Calculated properties

| formula | symmetry | system | expt. | functional | remark | bulk elastic modulus [GPa] |
|---|---|---|---|---|---|---|
| rock-salt barium sulfide | Fm-3m | pressure: 0.5 GPa | BaS (Fm-3m) at ambient pressure: bulk modulus 39.42 GPa (powder) | DFT-PBEsol | - | 49 |
| α-Sn | Fd-3m | +0.75% biaxial strain in the (110) plane | unstrained Sn (diamond cubic (alpha), Fd-3m): bulk modulus 43 GPa | DFT-PBEsol | - | 40 |
| YHf2B6 | R-3m | - | - | DFT-PBEsol | - | 232 |
| WSiAs | P4/nmm | - | - | DFT-PBEsol | - | 185 |
| RbKF2 | P4/mmm | - | - | PET-OMAD-S (machine-learned potential) | - | 29 |
| fluorite-type F2Pb | - | - | bulk modulus 61.07 GPa (fluorite, single crystal, from stiffness constants) | PET-OMAD-S (machine-learned potential) | - | 68 |
| ordered In0.25Al0.75P | I-42m | - | - | PET-OMAD-S (machine-learned potential) | - | 78 |
| WRuSi | F-43m | - | - | DFT (LDA) | - | 252 |
| CuPt-ordered In0.5Ga0.5P | - | - | - | PET-OMAD-S (machine-learned potential) | - | 70 |
| cubic perovskite RbZnF3 | Pm-3m | - | - | PET-OMAD-S (machine-learned potential) | - | 78 |
| CuNiAl3 | P3m1 | - | - | PET-OMat-S (machine-learned potential) | - | 120 |
| InBPSb | R3m | - | - | PET-MAD-S 1.6 (machine-learned potential) | - | 77 |
| InAuPdSn | P3m1 | - | - | DFT-PBEsol | - | 106 |
| Nb2RuC | P63/mmc | - | - | MACE-MPA-0 (machine-learned potential) | - | 222 |
| VZr2N3 | I4/mmm | - | - | MACE-MPA-0 (machine-learned potential) | not the ground state | 238 |
| B1 calcium selenide | - | - | bulk modulus 51 GPa | DFT (LDA) | - | 58 |
| BN (boron nitride) | F-43m | - | bulk modulus 369 GPa (cubic) | DFT-PBE | - | 371 |
| ScAl2Rh | P4/mmm | - | - | DFT-PBEsol | - | 128 |
| Pd2AuAgSn | P3m1 | - | - | PET-MAD-S 1.6 (machine-learned potential) | - | 108 |
| Co4GeSi3 | R3 | - | - | DFT-PBEsol | - | 227 |
| Heusler HfPd2Al | Fm-3m | - | - | PET-OMAD-S (machine-learned potential) | - | 158 |
| MgGeN2 (magnesium germanium nitride) | R3m | - | - | PET-MAD-S 1.6 (machine-learned potential) | - | 136 |
| BeZnSeTe | R3m | +3% uniaxial strain along [0001] | - | DFT-PBEsol | - | 58 |
| wurtzite indium phosphide | P63mc | - | InP (F-43m): bulk modulus 72.5 GPa | DFT-PBEsol | - | 67 |